First-principles data

Calculations on Bi₂AgPd₉ (P4/mmm, tetragonal) (at 8 GPa) with r2SCAN-L yield a density of states within about 0.4 eV of the Fermi level of 0.604 states/eV per atom.

With MACE-MPA-0 (machine-learned potential), we obtain for Ba₄SiGe₃ (Cm, monoclinic) (-0.8% uniaxial strain along [010]) an energy relative to the unstrained cell of 0.300 meV/atom and a uniaxial stress, positive in tension of -0.363 GPa.

Calculations on zinc-blende manganese(II) telluride (+0.75% biaxial strain in the (111) plane) with r²SCAN yield a largest spin moment on one atom of 4.522 μB, an orbital moment of the most magnetic element of 0.011 μB, an energy relative to the unstrained cell of 0.766 meV/atom and a mean in-plane stress, positive in tension of 0.503 GPa. Experimentally, unstrained MnTe (P63/mmc) has an ordered moment of 4.62 μB (single crystal, for Mn, 2 K, single-crystal neutron diffraction).

With r²SCAN, we obtain for Ni₃Mo₂CoGeSi₅ (P4mm, tetragonal) a density of states within about 0.4 eV of the Fermi level of 0.457 states/eV per atom, a spin polarisation near the Fermi level of -1.25 % and a largest spin moment on one atom of 1.403 μB.

Calculations on CuNi (Pm-3m, cubic) with SCAN+rVV10 yield a formation energy of 0.13 eV per atom.

Calculations on TaMnNiRh (I-4m2) (+1.5% uniaxial strain along [001]) with GGA-PBEsol yield a density of states within about 0.4 eV of the Fermi level of 0.842 states/eV per atom, a largest spin moment on one atom of 2.350 μB, an energy relative to the unstrained cell of 2.229 meV/atom and a uniaxial stress, positive in tension of 3.797 GPa.

Calculations on Sc₅SbS₄Te₅ (P3m1, trigonal) with r2SCAN+D3(BJ) yield a volume of 26.4 Å³ per atom.

With BEEF-vdW, we obtain for FeMn₅Ni₆ (C2/m, monoclinic) (remark: doubtful) a density of states within about 0.4 eV of the Fermi level of 1.287 states/eV per atom, a spin polarisation near the Fermi level of 0.74 % and a largest spin moment on one atom of 2.572 μB.

With PET-OMat-S (machine-learned potential), we obtain for Cr₂Ti₃C₂N₃ (I4mm, tetragonal) (at 8 GPa) a volume of 9.1 Å³ per atom.

With GGA-PBEsol, we obtain for CuFeMn₈Ti₁₀ (I4/mmm, tetragonal) a bulk modulus of 194 GPa.

With GGA-PBEsol, we obtain for Co₃Pu (R-3m, rhombohedral) (+1% biaxial strain in the (0001) plane) (remark: doubtful) a calculated band gap of 0.00 eV.

With HSE, we obtain for Cd₄SeTe₃ (P3m1, trigonal) (on the lattice of Cd4STe3) a calculated band gap of 1.26 eV.

Calculations on RhGa (P213) with r²SCAN yield a calculated band gap of 0.00 eV.

With MS-PBEl, we obtain for TiHf₂S₆ (C2/m, monoclinic) (remark: doubtful: it includes the strain energy of another functional's geometry) a formation energy of -1.46 eV per atom.

Calculations on tetragonal perovskite SZO with DFT-LDA (remark: doubtful) yield a hole mass (harmonic mean over directions) of 0.796 m_e.

With r²SCAN, we obtain for PtZr₃ (Cmcm, orthorhombic) a lowest optical phonon at the zone centre (negative if imaginary) of 68.09 cm⁻¹.

With HISS, we obtain for Pt₃W (R-3m, rhombohedral) a bulk modulus of 299 GPa.

With r²SCAN, we obtain for Mn₄N (tetramanganese nitride) (Pm-3m, cubic) a density of states within about 0.2 eV of the Fermi level of 0.853 states/eV per atom, a spin polarisation near the Fermi level of -64.04 % and a largest spin moment on one atom of 3.968 μB. In experiments on it, the ordered moment is 3.8 μB (for Mn, 1a site).

With HSE, we obtain for K₃AlF₆ (potassium hexafluoroaluminate) (Fm-3m, cubic) (-2% biaxial strain in the (001) plane) a density of 2.766 g/cm³, a mean distance to the nearest neighbour of 2.107 Å, a shortest distance from F to its first shell of neighbours of 1.795 Å, a longest distance from F to its first shell of neighbours of 1.824 Å and a strain normal to the (001) plane of 0.735 %.

With GGA-PBEsol, we obtain for Y₄CaBaO₈ (F-43m, cubic) a volume of 16.4 Å³ per atom.

With rev-vdW-DF2, we obtain for Re₄S₂Se₅Te (P3m1, trigonal) a density of states within about 0.4 eV of the Fermi level of 0.878 states/eV per atom, a spin polarisation near the Fermi level of 2.35 % and a largest spin moment on one atom of 0.285 μB.

With GGA-PBEsol, we obtain for SrBa₄O₅ (I4/m, tetragonal) an elastic constant C13 of 48.65 GPa, an elastic constant C33 of 139.0 GPa, an elastic constant C44 of 36.56 GPa, a Poisson's ratio (Hill average) of 0.284, a longitudinal speed of sound in a polycrystal of 4.698 km/s and a transverse speed of sound in a polycrystal of 2.580 km/s.

Calculations on ZnAt₂ (I-42d, tetragonal) with r²SCAN yield a hole mass (harmonic mean over directions) of 0.518 m_e, a shear modulus (Hill average) of 6.11 GPa, a Young's modulus (Hill average) of 15.02 GPa, an elastic constant C11 of 14.98 GPa and an elastic constant C12 of 2.18 GPa.

Calculations on Ba₂N₆BrF (Pm, monoclinic) with MS0 (remark: doubtful) yield a hole mass (harmonic mean over directions) of 6.456 m_e.